First-principles data

Compound & Symmetry & Case & Method & Remark & Highest phonon wavenumber at q = 0 (without LO–TO splitting) [cm-1] & experimental value \\
\hline
tetragonal Cu2CaGeTe4 & #121 & (100) in-plane biaxial strain of -2.4% & PBEsol & without LO-TO splitting & 228 & - \\
geversite (platinum diantimonide) & - & - & PBEsol & without LO-TO splitting & 193 & highest zone-centre phonon = 202 cm⁻¹ (single crystal, 295 K, far-infrared reflectivity) \\
tetragonal RhPdZnAl & #99 & uniaxial [110] strain of +1.5% & PET-MAD-S 1.6 (machine-learned potential) & without LO-TO splitting & 327 & - \\
tetragonal BeZn2CdSe4 & #111 & - & MACE-MPA-0 (machine-learned potential) & without LO-TO splitting & 420 & - \\
PtTe & R-3m & -1.2% uniaxial strain along [1-100] & r2SCAN+D3(BJ) & without LO-TO splitting & 180 & PtTe (R-3m): highest zone-centre phonon = 185.1 cm⁻¹ (film, Raman) \\
rhombohedral MgAlPSe & #160 & - & r2SCAN & without LO-TO splitting & 409 & - \\
ScAl4P5 & I-4 & on the lattice of ScAl4As5 & SevenNet-l3i5 (machine-learned potential) & without LO-TO splitting & 342 & - \\
cubic Rb2ZrF6 (rubidium hexafluorozirconate) & #225 & - & PET-MAD-S 1.6 (machine-learned potential) & without LO-TO splitting & 580 & - \\
Sr2PdAl & R3m & - & PBEsol & without LO-TO splitting & 284 & - \\
Rb2NaRhI4Br2 & C2/m & at 4 GPa & PBEsol & without LO-TO splitting & 296 & - \\
monoclinic ordered Mo0.25W0.75O3 & #6 & (001) in-plane biaxial strain of +1.6% & r2SCAN & without LO-TO splitting & 1028 & - \\
Tl2LiYI6 & Fm-3m & - & PBEsol & without LO-TO splitting & 251 & - \\
rhombohedral In2B3Sb5 & #160 & - & PBEsol & without LO-TO splitting & 577 & - \\
L12 titanium trialuminide & #221 & under uniaxial strain of +1% in the [110] direction, other dimensions fixed & vdW-DF3-opt1 & without LO-TO splitting & 344 & - \\
rhombohedral SrCa2TeO6 & #148 & - & r2SCAN & without LO-TO splitting & 713 & - \\
c-boron monoarsenide & - & under uniaxial strain of +3% in the [001] direction, other dimensions fixed & GFN1-xTB (tight binding) & without LO-TO splitting & 676 & unstrained BAs (zinc blende, F-43m): highest zone-centre phonon = 698 cm⁻¹ (single crystal, 294 K, Raman spectroscopy) \\